Computed values

## Bi2Sb2S3Te3 (R3m)
HSE06 results
computed energy band gap: 0.62 eV

## Co4NiSi10 (I4/m), biaxially strained by -2.25% in the (001) plane, cell otherwise fixed
PBEsol results
computed energy band gap: 0.00 eV

## Pb2BiTaO6 (Fm-3m)
PBEsol results
computed energy band gap: 0.64 eV

## Hf2TiO6 (Immm), under 2 GPa pressure
r²SCAN0 results
computed energy band gap: 4.33 eV

## ordered W0.5Mo0.5 (Cmmm), biaxially strained by +2% in the (001) plane
PBE results
computed energy band gap: 0.00 eV

## Cs2SnPbCl3Br3 (Pm)
HSE06@PBE results
computed energy band gap: 1.94 eV

## Cu2Al2S3Se (C2)
PBE results
computed energy band gap: 1.52 eV

## Ru2CoNi (P3m1), on the lattice of Ru2IrNi
PBEsol results
computed energy band gap: 0.00 eV

## silica (P6222), biaxially strained by -2% in the (0001) plane
HSE06@PBE results
computed energy band gap: 7.45 eV
experiment: unstrained SiO2 (phase not stated): band gap 9.0 eV (indirect)

## HfTiSn2S8 (C2/m)
r²SCAN results
computed energy band gap: 0.52 eV

## YBiV2O8 (I-4m2)
GW (G₀W₀@PBEsol) results
computed energy band gap: 4.44 eV
experiment: Bi0.5Y0.5VO4 (alloy, I41/amd): band gap 2.7 eV (diffuse reflectance onset)

## ruthenium diselenide (Pnnm)
PBEsol results
computed energy band gap: 0.61 eV
experiment: RuSe2 (Pa-3): band gap 0.9 eV